Simulation summary

Crystal & Symmetry & Case & Functional & Volume per atom [Å³/atom] & lab value \\
\hline
ScPb2TaO6 & C2/m & - & PBEsol & 13 & - \\
HfBaH$_{6}$ & R-3m, rhombohedral & - & PET-OMAD-S (machine-learned potential) & 9 & - \\
ordered Sc$_{0.75}$In$_{0.25}$N & C2/m, monoclinic & (100)-plane biaxial strain: +1.6% & PBE & 12 & - \\
WTiN$_{2}$ & R-3m, rhombohedral & external pressure of 6 GPa & PBEsol & 9 & - \\
InS & P63mc & - & MACE-MPA-0 (machine-learned potential) & 28 & InS (Pnnm): volume 23.29 Å³/atom (diffraction) \\
ordered In$_{0.5}$Ga$_{0.5}$As$_{0.5}$Sb$_{0.5}$ & Pmm2, orthorhombic & -0.75% axial strain in the [010] direction & PET-OMat-S (machine-learned potential) & 30 & - \\
ordered GaP$_{0.5}$As$_{0.5}$ & P3m1, trigonal & (0001)-plane biaxial strain: +3% & PET-MAD-S 1.6 (machine-learned potential) & 23 & - \\
NbW3 & Ama2 & - & PBE & 17 & - \\
hexagonal delafossite CuScO$_{2}$ & - & (10-10)-plane biaxial strain: -1.2% & r2SCAN & 13 & unstrained CuScO2 (P63/mmc): volume 12.74 Å³/atom (290 K, diffraction) \\
ZrSiC$_{2}$ & P3m1, trigonal & (0001)-plane biaxial strain: -1.6% & r2SCAN & 13 & - \\
AlNi$_{2}$ & P-3m1, trigonal & (11-20)-plane biaxial strain: -1% & LDA & 11 & - \\
Cd6S5Se & P3m1 & - & PBEsol & 25 & - \\